{"compound": "Ta3FeB3", "space_group": "Cmcm", "method": "DFT (r2SCAN)", "magnetic moment per atom [μ_B/atom]": 0.0}
{"compound": "La₂SnCl₂", "space_group": "P3̄m1", "method": "DFT-PBE", "V/N [A^3/atom]": 31}
{"compound": "LiMo₂NS₃", "space_group": "Pm", "method": "r2SCAN+rVV10", "magnetic moment per atom [μ_B/atom]": 0.0}
{"compound": "CuZn₂GaSe₄", "space_group": "P4̄2m", "method": "r2SCANh", "calculated energy gap [eV]": 1.4}
{"compound": "cadmium disulfate", "space_group": "P2₁/c", "system": "start: r²SCAN", "method": "GW (G0W0 from r2SCAN)", "calculated energy gap [eV]": 8.0}
{"compound": "Ba2BeO3", "space_group": "Cmcm", "method": "DFT (r2SCAN)", "crystallographic density Dx [g/cm3]": 5.75, "cohesive energy [eV per atom]": 5.52}
{"compound": "uranyl bromide", "space_group": "Pnma", "method": "r2SCAN+U", "crystallographic density Dx [g/cm3]": 6.02, "decomposition energy (negative if stable) [meV per atom]": 26}
{"compound": "mercury", "space_group": "P4₁32", "method": "DFT (r2SCAN)", "V/N [A^3/atom]": 28, "measured": "Hg (P21/c): volume = 45.13 Å³/atom (diffraction)"}
{"compound": "MnFe₃Si", "space_group": "R3m", "method": "DFT (r2SCAN)", "crystallographic density Dx [g/cm3]": 7.21, "cohesive energy [eV per atom]": 4.50, "density of states at the Fermi level [per eV per atom]": 0.718}
{"compound": "Li₃Co₂Ge₂", "space_group": "R3̄m", "method": "DFT (r2SCAN)", "V/N [A^3/atom]": 13}
{"compound": "lithium cuprate", "space_group": "Immm", "method": "DFT-PBEsol", "energy width W of the d bands nearest the Fermi level [eV]": 1.15, "largest transfer integral within the frontier d-band manifold [eV]": 0.080, "spread in frontier d-orbital energies εd [eV]": 0.00}
{"compound": "Hf₇O₈N₄", "space_group": "P1", "system": "compare: mixture", "method": "LDA against the same mixture", "formation energy with respect to competing phases (LDA) [meV per atom]": 27}
{"compound": "Li₇ZnB₃N₆", "space_group": "C2", "method": "r2SCAN+rVV10", "V/N [A^3/atom]": 10}
{"compound": "GdCoNi₃B", "space_group": "Cmmm", "method": "DFT (r2SCAN)", "remark": "the magnetic order is undecided", "largest local moment [μ_B]": 7.06, "Js [T]": 0.00, "absolute DOS spin polarization at EF [%]": 0.0}
{"compound": "LiCAF", "space_group": "P3̄1c", "method": "DFT (r2SCAN)", "crystallographic density Dx [g/cm3]": 3.00, "decomposition energy (negative if stable) [meV per atom]": -19, "cohesive energy [eV per atom]": 5.26, "measured": "density = 2.99 g/cm³ (trigonal, 300 K)"}
{"compound": "CsAu2As", "space_group": "Imma", "method": "DFT (r2SCAN)", "magnetic moment per atom [μ_B/atom]": 0.0}
{"compound": "Rb₂KAuSe₂", "space_group": "R3m", "method": "DFT-PBEsol", "magnetic moment per atom [μ_B/atom]": 0.0}
{"compound": "wurtzite cadmium telluride", "method": "DFT-PBE", "magnetic moment per atom [μ_B/atom]": 0.0}
{"compound": "PbBi3O8", "space_group": "C2", "method": "DFT (r2SCAN)", "crystallographic density Dx [g/cm3]": 9.42, "decomposition energy (negative if stable) [meV per atom]": 97, "cohesive energy [eV per atom]": 3.67}
{"compound": "PbEu₃Se₄", "space_group": "Pmmm", "method": "r2SCAN+rVV10", "remark": "the magnetic order is undecided", "largest local moment [μ_B]": 6.84, "Js [T]": 1.07, "absolute DOS spin polarization at EF [%]": 100, "ferromagnetic stabilization energy relative to the lowest competing magnetic order [meV per magnetic atom]": 3}
{"compound": "InTeI", "space_group": "R3̄m", "method": "rev-vdW-DF2", "V/N [A^3/atom]": 40, "measured": "InTeI (P21/c): volume = 38.96 Å³/atom (diffraction)"}
{"compound": "CsAgSe", "space_group": "I4/m", "method": "hybrid DFT (HSE06)", "calculated energy gap [eV]": 2.4}
{"compound": "gamma′-TiNi₃", "method": "DFT (r2SCAN)", "crystallographic density Dx [g/cm3]": 8.16, "decomposition energy (negative if stable) [meV per atom]": 17, "cohesive energy [eV per atom]": 5.11, "density of states at the Fermi level [per eV per atom]": 0.18}
{"compound": "lithium tetraselenophosphate", "space_group": "P4̄3m", "method": "HSEsol", "calculated minimum vertical gap between the valence and conduction bands [eV]": 1.58, "crystallographic density Dx [g/cm3]": 3.39, "decomposition energy (negative if stable) [meV per atom]": 81}